First-principles data

Formula  Symmetry  Functional  Result  observed
Ag3(AsF6)F6  P-1, triclinic  r²SCAN  first-order pressure coefficient of the electronic gap 67.2 meV/GPa; calculated change in band gap per unit volumetric strain -1.28 eV; calculated derivative of the smallest direct gap with respect to ln V -1.39 eV; relative change in magnetic moment per unit volumetric strain, (dM/M)/(dV/V) -1.08; hydrostatic bulk modulus 19.0 GPa  -
LiBaYS3  Cmcm, orthorhombic  r²SCAN  first-order pressure coefficient of the electronic gap -29.0 meV/GPa; calculated change in band gap per unit volumetric strain 1.50 eV; calculated derivative of the smallest direct gap with respect to ln V 0.83 eV; hydrostatic bulk modulus 51.8 GPa  -
Ba2SnTe3  C2/c, monoclinic  r2SCAN+rVV10  first-order pressure coefficient of the electronic gap -98.5 meV/GPa; calculated change in band gap per unit volumetric strain 3.13 eV; calculated derivative of the smallest direct gap with respect to ln V 3.10 eV; hydrostatic bulk modulus 31.8 GPa  -
Sr2NiRhO6  I4/m, tetragonal  r2SCAN+U  first-order pressure coefficient of the electronic gap -9.9 meV/GPa; calculated change in band gap per unit volumetric strain 1.47 eV; calculated derivative of the smallest direct gap with respect to ln V 1.51 eV; relative change in magnetic moment per unit volumetric strain, (dM/M)/(dV/V) 0.23; hydrostatic bulk modulus 148 GPa  -
full-Heusler Ba2AuSb  -  r2SCAN+rVV10  first-order pressure coefficient of the electronic gap -18.3 meV/GPa; calculated change in band gap per unit volumetric strain 0.67 eV; calculated derivative of the smallest direct gap with respect to ln V 0.65 eV; hydrostatic bulk modulus 36.9 GPa  -
AgB2S4O16  P-1  r²SCAN  first-order pressure coefficient of the electronic gap 41.5 meV/GPa; calculated change in band gap per unit volumetric strain -0.84 eV; calculated derivative of the smallest direct gap with respect to ln V -1.45 eV; hydrostatic bulk modulus 20.3 GPa  -
SrGeTeO6  P-31c, trigonal  r²SCAN  first-order pressure coefficient of the electronic gap 52.4 meV/GPa; calculated change in band gap per unit volumetric strain -5.37 eV; calculated derivative of the smallest direct gap with respect to ln V -5.57 eV; hydrostatic bulk modulus 102 GPa  -
Sr3Ta4O12F2  R-3m, rhombohedral  r²SCAN  first-order pressure coefficient of the electronic gap 23.8 meV/GPa; calculated change in band gap per unit volumetric strain -3.47 eV; calculated derivative of the smallest direct gap with respect to ln V -3.48 eV; hydrostatic bulk modulus 145 GPa  -
yttrium oxytungstate  P212121, orthorhombic  r²SCAN  first-order pressure coefficient of the electronic gap 5.1 meV/GPa; calculated change in band gap per unit volumetric strain -0.76 eV; calculated derivative of the smallest direct gap with respect to ln V -0.76 eV; hydrostatic bulk modulus 148 GPa  -
CdSn2F6·6H2O  P-1, triclinic  r2SCAN+rVV10  first-order pressure coefficient of the electronic gap -156 meV/GPa; calculated change in band gap per unit volumetric strain 2.43 eV; calculated derivative of the smallest direct gap with respect to ln V 2.62 eV; hydrostatic bulk modulus 15.6 GPa  -
Li4Ta3NbO12  R3  r²SCAN  first-order pressure coefficient of the electronic gap 19.9 meV/GPa; calculated change in band gap per unit volumetric strain -2.55 eV; hydrostatic bulk modulus 128 GPa  -
Ge2OF4  Cc, monoclinic  r2SCAN+rVV10  first-order pressure coefficient of the electronic gap -189 meV/GPa; calculated change in band gap per unit volumetric strain 2.10 eV; calculated derivative of the smallest direct gap with respect to ln V 1.69 eV; hydrostatic bulk modulus 11.1 GPa  -
CoRh5S8  F-43m  r²SCAN  first-order pressure coefficient of the electronic gap -29.9 meV/GPa; calculated change in band gap per unit volumetric strain 3.28 eV; relative change in magnetic moment per unit volumetric strain, (dM/M)/(dV/V) 2.10; hydrostatic bulk modulus 110 GPa  -
gallium niobate  I41md, tetragonal  r²SCAN  first-order pressure coefficient of the electronic gap 4.6 meV/GPa; calculated change in band gap per unit volumetric strain -1.02 eV; calculated derivative of the smallest direct gap with respect to ln V -1.02 eV; hydrostatic bulk modulus 220 GPa  -
AgCrZrS4  Imma  r²SCAN  first-order pressure coefficient of the electronic gap -28.5 meV/GPa; calculated change in band gap per unit volumetric strain 2.25 eV; calculated derivative of the smallest direct gap with respect to ln V 2.25 eV; relative change in magnetic moment per unit volumetric strain, (dM/M)/(dV/V) 0.42; hydrostatic bulk modulus 79.0 GPa  -
YMoN3  P21/m  r²SCAN  first-order pressure coefficient of the electronic gap 11.1 meV/GPa; calculated change in band gap per unit volumetric strain -1.45 eV; calculated derivative of the smallest direct gap with respect to ln V -2.25 eV; hydrostatic bulk modulus 131 GPa  -
Ti2CoRhAs2  Pm  r²SCAN  first-order pressure coefficient of the electronic gap 4.6 meV/GPa; calculated change in band gap per unit volumetric strain -0.79 eV; calculated derivative of the smallest direct gap with respect to ln V -0.36 eV; hydrostatic bulk modulus 172 GPa  -
K5LiAs2  P63/mmc, hexagonal  r2SCAN+rVV10  first-order pressure coefficient of the electronic gap 102 meV/GPa; calculated change in band gap per unit volumetric strain -1.69 eV; calculated derivative of the smallest direct gap with respect to ln V -2.24 eV; hydrostatic bulk modulus 16.5 GPa  -
Ca4Fe3CrO10  P21/c, monoclinic  r2SCAN+U  first-order pressure coefficient of the electronic gap -16.9 meV/GPa; calculated change in band gap per unit volumetric strain 2.37 eV; calculated derivative of the smallest direct gap with respect to ln V 2.37 eV; relative change in magnetic moment per unit volumetric strain, (dM/M)/(dV/V) 0.13; hydrostatic bulk modulus 140 GPa  -
CaCu3Ti4O12  Im-3  r²SCAN  first-order pressure coefficient of the electronic gap -0.7 meV/GPa; calculated change in band gap per unit volumetric strain 0.16 eV; calculated derivative of the smallest direct gap with respect to ln V 0.30 eV; relative change in magnetic moment per unit volumetric strain, (dM/M)/(dV/V) 0.22; hydrostatic bulk modulus 228 GPa  bulk modulus = 212 GPa (powder, energy-dispersive X-ray diffraction to 46 GPa at room temperature)
SrFe(SeO4)2  P-1, triclinic  r2SCAN+U  first-order pressure coefficient of the electronic gap -1.5 meV/GPa; calculated change in band gap per unit volumetric strain 0.09 eV; calculated derivative of the smallest direct gap with respect to ln V 0.25 eV; relative change in magnetic moment per unit volumetric strain, (dM/M)/(dV/V) 0.00; hydrostatic bulk modulus 57.4 GPa  -
C8H22MnSi2  P-1, triclinic  r2SCAN+rVV10  first-order pressure coefficient of the electronic gap -92.8 meV/GPa; calculated change in band gap per unit volumetric strain 1.05 eV; calculated derivative of the smallest direct gap with respect to ln V 1.03 eV; relative change in magnetic moment per unit volumetric strain, (dM/M)/(dV/V) 0.11; hydrostatic bulk modulus 11.3 GPa  -
CuC5N2H5I  P-1, triclinic  r2SCAN+rVV10  first-order pressure coefficient of the electronic gap -68.6 meV/GPa; calculated change in band gap per unit volumetric strain 1.11 eV; calculated derivative of the smallest direct gap with respect to ln V 1.11 eV; hydrostatic bulk modulus 16.1 GPa  -
arsenic nitride  C2/m, monoclinic  r2SCAN+rVV10  first-order pressure coefficient of the electronic gap -53.2 meV/GPa; calculated change in band gap per unit volumetric strain 0.50 eV; calculated derivative of the smallest direct gap with respect to ln V -0.01 eV; hydrostatic bulk modulus 9.5 GPa  -